Compound  Space group  System  Theory  Remark  Cell volume per atom [Å^3/atom]  expt.
LuScCu2O2S2  P4mm  -  r2SCAN  -  14  -
hexagonal Fe1 Sb1 V1  P63/mmc, hexagonal  +3% [1-100] uniaxial strain  SevenNet-0 (machine-learned potential)  doubtful: the cells may differ in a second way, such as a distortion that only some of them made, so their differences needn't come from the stated change  15  -
Na2H2S  C2/c  -  LDA  -  14  -
hcp Mg  P63/mmc  -1.2% uniaxial strain along [11-20]  MS-B86bl  -  23  unstrained Mg (P63/mmc): volume = 23.24 Å³/atom (diffraction)
Ag2In2Se3S  Pm  -  r2SCAN  -  27  -
tetragonal Mg1 Na2 Se4 Sn1  I-4, tetragonal  1.5 GPa  MACE-MPA-0 (machine-learned potential)  -  28  -
BaMgAl  I4/mmm  -  vdW-DF3-opt2  -  31  -
orthorhombic Ag1 W3  Immm, orthorhombic  -  r2SCAN  -  16  -
Zr2SnPtSe8  P3m1  -  r2SCAN+D3(BJ)  -  25  -
monoclinic Ba2 La1 O6 Ta1  C2/m, monoclinic  -  AM05  -  16  -
trigonal Al6 As1 P5  P3m1, trigonal  1 GPa  GFN1-xTB (tight binding)  -  21  -
orthorhombic Ta1 W2  Cmcm, orthorhombic  -  HSE06  -  16  -
orthorhombic ruthenium diboride  Pmmn, orthorhombic  (100) plane strained biaxially by +0.5%  vdW-DF-cx  -  9  unstrained RuB2 (Pmmn): volume = 8.97 Å³/atom (diffraction)
orthorhombic Cu1 Mo1 Ru1 W1  Pmm2, orthorhombic  -  r2SCAN  -  14  -
In5GaAs2Sb4  Cm  -  vdW-DF3-opt1  -  32  -
orthorhombic F1 Pd1 Se2  C2221, orthorhombic  -  PBEsol  -  18  -